DFT results

MS2 run on zinc-blende CdS [F-43m] finished: average volume per atom = 25 Å^3/atom [experiment: volume 24.81 Å³/atom (diffraction)]
PET-OMAD-S (machine-learned potential) run on half-Heusler MgNiBi finished: average volume per atom = 20 Å^3/atom
r2SCAN+SOC run on MoAl2 [P6/mmm] finished: average volume per atom = 15 Å^3/atom
DFT-PBE run on B2 AuZn [Pm-3m], at 20 GPa finished: average volume per atom = 14 Å^3/atom [experiment: AuZn (Pm-3m) at ambient pressure: volume 15.58 Å³/atom (diffraction)]
WC run on α-Ti [P63/mmc], -0.8% biaxial strain in the (0001) plane finished: average volume per atom = 17 Å^3/atom [experiment: unstrained Ti (P63/mmc): volume 17.66 Å³/atom (diffraction)]
DFT-PBEsol run on BGaP2 [P-4m2] finished: average volume per atom = 15 Å^3/atom
LAK run on CoB (cobalt monoboride) [Pm-3m] finished: average volume per atom = 8 Å^3/atom [experiment: CoB (Pnma): volume 7.86 Å³/atom (diffraction)]
DFT-PBE run on ordered K1.75Na0.25O [P-43m] finished: average volume per atom = 22 Å^3/atom
PET-OMAD-S (machine-learned potential) run on Sr4H4BrCl3 [I4mm] finished: average volume per atom = 19 Å^3/atom
DFT (r2SCAN) run on L12 hafnium trialuminide finished: average volume per atom = 17 Å^3/atom
PET-OMAD-S (machine-learned potential) run on ordered ScSb0.25P0.75 [Pm-3m] finished: average volume per atom = 20 Å^3/atom
DFT (r2SCAN) run on GaBNP [P3m1] finished: average volume per atom = 12 Å^3/atom